DFT results

Calculations on galena (PbS) with DFT-LDA yield an average volume per atom of 25.1 Å3/atom. Experimentally, it has a volume of 25.98 Å³/atom (200 K, diffraction). Calculations on H2 Na2 Pd1 (I4/mmm) with GGA-PBE yield a density of states N(E) averaged over approximately EF ± 0.2 eV of 0.081 states/eV per atom, an isotropically averaged Drude plasma energy of 2.112 eV, a basal-plane Drude plasma energy ħω_p of 2.546 eV, a Drude plasma frequency for light polarized along c of 0.652 eV, a ρ0λ averaged over transport directions of 62.36 10⁻¹⁶ Ω m² and a ρλ perpendicular to the c-axis of 43.05 10⁻¹⁶ Ω m². With r²SCAN, we obtain for ordered Ga0.25Al0.75As (P-43m) a calculated Eg (direct) of 1.683 eV. Experiment gives Ga0.25Al0.75As (alloy, F-43m) a smallest direct gap of 2.42 eV (300 K, Schottky barrier photoresponse). With GGA-PBE, we obtain for Al4 Ir1 Rh3 (Im-3m) an enthalpy of formation of -1.03 eV atom⁻¹. Calculations on Au1 In1 Pd2 (P-3m1) with r²SCAN yield a min. optical phonon freq. at Γ (imag. as negative) of 65.78 cm⁻¹, an e-ph resistivity at 300 K (I ∥ ab) of 10.17 micro-ohm cm, a ρph(300 K) along c of 9.443 micro-ohm cm, an electron-phonon coupling strength λ of 0.303 and an electron MFP at 300 K of 13.47 nm. With GGA-PBEsol, we obtain for As1 B1 In2 P2 (I-4m2) (remark: without LO-TO splitting) a maximum zone-center phonon frequency (no LO-TO splitting) of 575 cm⁻¹. With GGA-PBEsol, we obtain for Ag1 Ga1 Ru1 Ti1 (I-4m2) (remark: without LO-TO splitting) a maximum zone-center phonon frequency (no LO-TO splitting) of 280 cm⁻¹. With PET-MAD-S 1.6 (machine-learned potential), we obtain for zinc-blende CdTe (F-43m) (+1% biaxial strain in the (001) plane) a min. optical phonon freq. at Γ (imag. as negative) of 131.6 cm⁻¹.